First-principles data

Cd3HgZnTe5 (R3m), (11-20) surface, 9.2 Å film | DFT-PBE | avg. NN distance rNN 2.765 angstrom | separation of the film's two opposite outermost atomic planes 7.632 angstrom | minimum interatomic distance 2.623 angstrom
β-cobalt metal, Ni_Co, 6.25% Ni doping | DFT-PBEsol | DOS near EF (about ±0.4 eV) 1.156 states/eV per atom | spin polarization P close to the Fermi level -60.35 % | total spin moment ms of the cell 24.66 μ_B | largest on-site spin moment 1.614 μ_B
Al2CS (R3m) | DFT-r2SCAN | me* 0.33 m₀
Na₆S₂O₈FCl (Fm3̄m), Pb_Na, sublattice concentration 1/12 | DFT-PBE (remark: doubtful) | total spin moment ms of the cell 1 μ_B | largest on-site spin moment 0.907 μ_B
LiLaTiO4 (P4/nmm), (100) surface, 9.4 Å film | HSE06+D3(BJ)-ATM | calculated band gap Eg 3.82 eV
ZnCdSe₂(112̄0) (R3m), 6.1 Å thick film | DFT (LDA) | VBM depth below vacuum 5.80 eV
ZnPS₃ (C2/m) | DFT (LDA) | calculated band gap Eg 1.84 eV; vs experiment: optical gap 3.4 eV
Sc2Y2AlN5 (R3m), neutral Y vacancy (site 2 of 2), 30-atom cell, from the pure elements | MACE-MPA-0+D3(BJ) (machine-learned potential) | E_form 7.03 eV
moganite (SiO2) (C2/c), (001) surface, 3.4 Å film | MACE-MPA-0 (machine-learned potential) | specific surface energy 0.87 J/m^2; vs experiment: SiO2 (phase not stated): mean surface energy 0.307 J/m² (silica)
TiCuAl3 (P3m1), (11-20) surface, 6.2 Å film | DFT-PBEsol | work function φ 4.30 eV
Cs3RbF4 (Pm-3m), neutral F vacancy (next to 4 Cs and 2 Rb), 32-atom cell, from the pure elements | DFT-PBEsol | E_form 5.92 eV
Al₂Ga₂N₃As(010) (Cm), 5.1 Å thick film | DFT-PBEsol | VBM depth below vacuum 5.27 eV
AlSrSi (P6̄m2), V_Sr×, supercell of 24 atoms | DFT-PBEsol | DOS near EF (about ±0.4 eV) 0.377 states/eV per atom
carbon (Fmmm), Hᵢ×, supercell of 24 atoms | DFT (LDA) | calculated E_LUMO − E_HOMO 0.000 eV
alpha′-InAg₃, In_Ag×, supercell of 32 atoms | PBE+D3(BJ) (remark: doubtful) | DOS near EF (about ±0.4 eV) 0.322 states/eV per atom
ScN, (001) film, about 14 Å thick, with Ti for the outermost Sc | DFT-PBE | work function φ 3.09 eV
Al₃InZnMgO₈ (Cm) | DFT-PBE | mixing enthalpy with respect to Cm Mg₂InAl₃O₈ and Cm Zn₂InAl₃O₈ -0.571 meV per atom
Al₂GaAs₃(010) (Imm2), 12.1 Å thick film | DFT-r2SCAN | avg. NN distance rNN 2.439 angstrom | separation of the film's two opposite outermost atomic planes 10.51 angstrom | minimum interatomic distance 2.420 angstrom
WC-type MoN (P-6m2), (11-20) surface, 8.5 Å film | MACE-MPA-0 (machine-learned potential) | specific surface energy 2.06 J/m^2
Zn₂CdMgO₄ (Pmm2), In_Cd, doped at 1 in 4, biaxially strained by -3% in the (100) plane (tetragonal {100}) | r2SCAN+rVV10 | calculated widest gap in the density of states around EF 1.164 eV | calculated E_LUMO − E_HOMO 0.000 eV
aurous bromide (P4₂/ncm), isolated sheet, thickness of 3 layers | PBE+D3 (remark: doubtful) | directionally averaged hole effective mass (harmonic mean) 0.701 m₀
LiNaS (F4̄3m) | PBE+D3 | polycrystalline shear modulus in the Voigt-Reuss-Hill approximation 16.83 GPa | isotropic Young's modulus in the Voigt–Reuss–Hill (VRH) scheme 43.59 GPa | single-crystal elastic constant C11 68.08 GPa | single-crystal elastic constant C12 19.02 GPa | single-crystal elastic constant C44 13.03 GPa | Poisson's ratio (Voigt–Reuss–Hill average) 0.295
rhombohedral perovskite lanthanum gallium oxide | DFT-PBE | calculated widest gap in the density of states around EF 3.684 eV | calculated E_LUMO − E_HOMO 3.684 eV; vs experiment: LaGaO3 (Pnma): band gap 4.4 eV
Hf₂CN(110) (P4/mmm), 6.9 Å thick film | DFT-PBE | avg. NN distance rNN 2.243 angstrom | separation of the film's two opposite outermost atomic planes 4.734 angstrom | minimum interatomic distance 2.174 angstrom
Cd3Hg2S4Se (R3m), (11-20) surface, 4.2 Å film | DFT-PBE | specific surface energy 0.19 J/m^2
Ga₄Se₃S (P3m1) | PBE+D3(BJ) | unit cell dimension a 3.736 angstrom | cell parameter along the c axis 15.83 angstrom
Ti2SiGe (Pmmm), neutral Ge vacancy, 32-atom cell, from the pure elements | PET-MAD-S 1.6 (machine-learned potential) | E_form 1.68 eV
Ga₃InTe₄ (P3m1), Cl_Te (site 4 of 4), 25% Cl doping, +2% biaxial strain in the (0001) plane | PBE+D3(BJ) | unit cell dimension a 4.216 angstrom | cell parameter along the c axis 15.78 angstrom | ⟨dNN⟩ (dopant site, 3-fold coordination) 2.563 angstrom | ΔV/V (per-atom volumes) -4.370 %
ZB gallium monoarsenide(110), 6.1 Å thick film | HSE06@PBE | E_vac − E_CBM 4.47 eV; vs experiment: electron affinity 4.07 eV (single crystal, (110) face, photoelectric threshold minus gap)
Hf2CSn MAX phase (P63/mmc), neutral C vacancy, 32-atom cell | DFT-r2SCAN | average outward relaxation of the first-neighbor shell around the defect 0.059 angstrom | maximum displacement of a host atom from its unrelaxed position 0.060 angstrom
TiGe₂O₆(001) (C2), 17.6 Å thick film | DFT-PBE | VBM depth below vacuum 8.13 eV
SnGeSe₄ (P2/m) | PBE+D3(BJ) | unit cell dimension a 5.919 angstrom | lattice constant b 3.722 angstrom | cell parameter along the c axis 6.467 angstrom | ρ 5.913 g/cm³ | avg. NN distance rNN 2.620 angstrom | angle β between the conventional lattice vectors a and c 90.05 deg